{"compound": "ordered Sn₀.₁Si₀.₉", "space_group": "I4̄m2", "system": "under uniaxial strain of +1% in the [001] direction", "method": "DFT (PBEsol)", "a-axis length [angstrom]": 3.907, "length of lattice vector c [angstrom]": 28.03, "crystal density [g/cm3]": 2.884, "mean nearest-neighbor separation [angstrom]": 2.387, "shortest Si–neighbor distance in the first coordination shell [angstrom]": 2.363, "maximum first-shell bond length around silicon [angstrom]": 2.541}
{"compound": "ClO₄Rb", "space_group": "F4̄3m", "method": "DFT (PBE)", "calculated band-gap energy [eV]": 5.20}
{"compound": "PbMgS2", "space_group": "R3m", "system": "at 6 GPa", "method": "rev-vdW-DF2", "ΔV/V_0 [%]": -11.38}
{"compound": "rutile GeO2", "space_group": "P42/mnm", "system": "at 10 GPa", "method": "DFT (PBEsol)", "a-axis length [angstrom]": 4.354, "length of lattice vector c [angstrom]": 2.867, "crystal density [g/cm3]": 6.394, "mean nearest-neighbor separation [angstrom]": 1.870, "shortest O–neighbor distance in the first coordination shell [angstrom]": 1.870, "maximum first-shell bond length around oxygen [angstrom]": 1.878, "observed": "GeO2 (P42/mnm) at ambient pressure: a = 4.396 Å (298 K, X-ray powder diffraction); GeO2 (tetragonal, P42/mnm) at ambient pressure: density 6.239 g/cm³ (298 K)"}
{"compound": "MgCd2ZnTe4", "space_group": "P3m1", "method": "DFT (PBEsol)", "m_e* [mₑ]": 0.09}
{"compound": "ordered W₀.₅Mo₀.₅Al₅", "space_group": "P312", "method": "SevenNet-l3i5 (machine-learned potential)", "remark": "without LO-TO splitting", "highest optical phonon frequency at Γ [cm⁻¹]": 339}
{"compound": "B2 AlIr", "space_group": "Pm3̄m", "system": "ε = -3% along [111], all other strain components zero", "method": "DFT-LDA", "remark": "without LO-TO splitting", "highest optical phonon frequency at Γ [cm⁻¹]": 353}
{"compound": "MgPb", "space_group": "Pmma", "system": "+3% biaxial strain in the (001) plane", "method": "MACE-MPA-0 (machine-learned potential)", "remark": "doubtful: the result may have an error that comes from the set-up or the analysis", "minimum optical phonon frequency ω_min at the Γ point (imaginary modes negative) [cm⁻¹]": 103.0}